DFT results

- L12 ZrAl3 (space group Pm-3m): optB88-vdW mean atomic volume 17 Å3/atom [experiment: ZrAl3 (I4/mmm): volume = 17.26 Å³/atom (diffraction)]
- L12 PtCu3: GGA-PBEsol mean atomic volume 12 Å3/atom
- LiAsH6 (space group No. 148): PET-MAD-S 1.6+D3(BJ) (machine-learned potential) mean atomic volume 9 Å3/atom
- α-GeTe (space group No. 160), +2% biaxial strain in the (11-20) plane: CHGNet 0.3.0 (machine-learned potential) (remark: doubtful) mean atomic volume 27 Å3/atom [experiment: unstrained GeTe (Fm-3m): volume = 27.16 Å³/atom (diffraction)]
- Y3TlZn2 (space group P-3m1): PET-OMAD-S (machine-learned potential) mean atomic volume 23 Å3/atom
- rock-salt CaSe, +2.25% uniaxial strain along [001]: GGA-PBEsol mean atomic volume 26 Å3/atom
- hcp Li, +1.5% uniaxial strain along [0001]: MEAM (force field) mean atomic volume 21 Å3/atom [experiment: unstrained Li (P63/mmc): volume = 21.34 Å³/atom (78 K, diffraction)]
- LuVS4 (space group No. 141): r²SCAN mean atomic volume 23 Å3/atom
- B2 RuGa: GGA-PBEsol mean atomic volume 13 Å3/atom [experiment: volume = 13.64 Å³/atom (diffraction)]
- Al2GaN3 (space group No. 139): GGA-PBEsol mean atomic volume 9 Å3/atom
- SnGeSi4 (space group No. 119), +1.5% biaxial strain in the (001) plane: GGA-PBE mean atomic volume 24 Å3/atom
- TaAs2 (space group C2/m): PET-OMAD-S (machine-learned potential) mean atomic volume 18 Å3/atom
- SnAs (space group No. 107): GGA-PBE mean atomic volume 26 Å3/atom
- ordered In0.5Al0.5P0.5As0.5 (space group No. 25), -1% biaxial strain in the (001) plane: RPBE mean atomic volume 25 Å3/atom
- Ti3VCN3 (space group No. 99): r²SCAN mean atomic volume 9 Å3/atom
- zinc-blende CdTe (space group No. 216), +3% biaxial strain in the (001) plane: PET-OMAD-S (machine-learned potential) mean atomic volume 35 Å3/atom [experiment: unstrained CdTe (F-43m): volume = 34.01 Å³/atom (diffraction)]
- AlB2-type TiB2 (space group No. 191): r²SCAN mean atomic volume 9 Å3/atom [experiment: volume = 8.59 Å³/atom (diffraction)]
- wurtzite AlSb (space group No. 186): GGA-PBEsol mean atomic volume 29 Å3/atom [experiment: AlSb (F-43m): volume = 28.86 Å³/atom (diffraction)]
- Ti3AlGe (space group No. 221): GGA-PBEsol mean atomic volume 20 Å3/atom
- cubic CdS (space group No. 216): PET-OMat-S+D3(BJ) (machine-learned potential) mean atomic volume 25 Å3/atom [experiment: volume = 24.81 Å³/atom (diffraction)]
- B2 TaMo: EAM (force field) mean atomic volume 17 Å3/atom
- ZnLa (space group No. 221): r²SCAN mean atomic volume 27 Å3/atom [experiment: volume = 26.37 Å³/atom (diffraction)]
- RhO2 (space group P42/mnm), -1.5% biaxial strain in the (110) plane: r²SCAN mean atomic volume 10 Å3/atom
- LiBGeS4 (space group I-4): GGA-PBEsol mean atomic volume 19 Å3/atom